First-principles data

Crystal	Space group	System	measured	Method	Remark	Result
BeGeN2	I-42d	(110) surface, 4.4 Å film	-	r²SCAN	-	surface energy 2.42 J/m²
ZrTi2N3	P-3m1, no. 164	Hf_Zr, 1 in 8	-	r²SCAN	-	substitution energy 0.00 eV
Zr4N5	I4/m, no. 87	(100) surface plane, 3.6 Å film	-	r²SCAN	-	surface energy 1.60 J/m²
Hf6CN5	R-3, no. 148	neutral V_C, 48-atom cell	-	r²SCAN	-	mean outward shift of the defect site's first shell of neighbours 0.041 Å; largest shift of a host atom 0.099 Å
CdAl2SnO6	R3, no. 146	neutral V_Cd, 40-atom cell, from the pure elements	-	PBEsol	-	formation energy 5.28 eV
Ir7Al	Fm-3m, no. 225	Zn_Al, 1 in 4	-	HSE12	doubtful	density of states within about 0.4 eV of the Fermi level 0.451 states/eV per atom
ZrTiCu2Si4	P4mm, no. 99	neutral Si_i, 32-atom cell, from the pure elements	-	MS0	doubtful: it includes the strain energy of another functional's geometry	formation energy 1.22 eV
Ti2WCu	P4/mmm, no. 123	(110) surface plane, 6.7 Å film	-	HSE06	-	work function 4.48 eV
iron monoboride	Cmcm, no. 63	-	FeB (Pnma): volume = 8.23 Å³/atom (300 K, diffraction)	PET-OMat-S (machine-learned potential)	-	volume 8.0 Å³ per atom
NbMoSe3Te	P-3m1, no. 164	-	-	optB88-vdW	-	density of states within about 0.4 eV of the Fermi level 0.451 states/eV per atom
Ag3Cu2Al3	P3m1, no. 156	neutral Al_Cu (next to 3 Ag and 9 Cu), 32-atom cell, from the pure elements	-	PBEsol	-	formation energy -0.90 eV
CdSn5S6	C2/m, no. 12	-	-	SevenNet-l3i5 (machine-learned potential)	-	formation energy -0.43 eV per atom
Al4Zr2C5	R-3m, no. 166	La_Zr, 1 in 8	-	r²SCAN	-	density of states within about 0.4 eV of the Fermi level 0.185 states/eV per atom
Fe7Co2	P-3m1, no. 164	(10-10) surface plane, 6.9 Å film	-	MEAM (force field)	doubtful	surface energy 2.47 J/m²
Ga5N2P2As	Imm2, no. 44	(100) surface plane, 7.3 Å film	-	PET-MAD-S 1.6+D3(BJ) (machine-learned potential)	-	surface energy 1.02 J/m²
face-centered cubic ruthenium	-	(110) surface plane, 12.0 Å film	-	SevenNet-l3i5 (machine-learned potential)	-	surface energy 3.17 J/m²
MgIn7	Fm-3m, no. 225	neutral Mg_i, 32-atom cell	-	r²SCAN	doubtful	density of states within about 0.4 eV of the Fermi level 0.438 states/eV per atom
YPtZnAl2	I4mm	-	-	PBEsol	-	density of states within about 0.4 eV of the Fermi level 0.503 states/eV per atom
ZrTaSi	P-62m, no. 189	-	-	mBEEF	-	density of states within about 0.4 eV of the Fermi level 0.767 states/eV per atom
Sr6InAl	I4/mmm	(100) surface, 11.4 Å film	-	LDA	-	work function 1.74 eV
Rb3CrH6	Fm-3m, no. 225	-	-	HSE06	-	theoretical widest gap near the Fermi level 4.580 eV; theoretical gap between filled and empty levels 4.580 eV; largest spin moment on one atom 2.415 μB
YScO3	Imma	Ba substituting for Y, 12.5% Ba	-	LAK	-	net spin moment of the cell 1 μB; largest spin moment on one atom 0.586 μB
Bi2As2Se3O4	Amm2, no. 38	-	-	r2SCAN0	-	theoretical band gap 1.41 eV
In3TiGa5Sb9	Cc, no. 9	far pair	-	HSE06	-	shortest distance between the two Ti atoms 7.669 Å